## cubic CaZrO$_3$
revPBE results
average volume per atom: 14.3 A^3/atom
measured: volume 12.99 Å³/atom (diffraction)

## murashkoite (FeP), -0.5% (001) biaxial strain
PET-OMat-S (machine-learned potential) results
average volume per atom: 11.2 A^3/atom
measured: unstrained FeP (Pnma): volume 11.80 Å³/atom (diffraction)